Simulation summary

With PBE+D3(BJ), we obtain for a sheet of Sn3Se2S4 (P-1) (1 layer) a ΔEf of -0.4 eV atom⁻¹. With PBEsol, we obtain for tetragonal IrO₂ (P4₂/mnm) an atomic volume of 11 Å³ per atom. Experiment gives it a volume of 10.68 Å³/atom (diffraction). Calculations on orthorhombic TaMo (Cmmm) with PBE yield an a of 3.239 angstrom, a lattice parameter b of 4.661 angstrom, a c lattice constant of 4.482 angstrom, a theoretical density of 13.59 g cm⁻³, a mean nearest-neighbour (NN) spacing of 2.765 angstrom and a closest atom–atom distance of 2.765 angstrom. With PBEsol, we obtain for a (010)-oriented surface of monoclinic ordered Hf₀.₅Zr₀.₅O₂ (P2₁/m) (film thickness 3.6 Å) an electron affinity (EA) of 2.4 eV.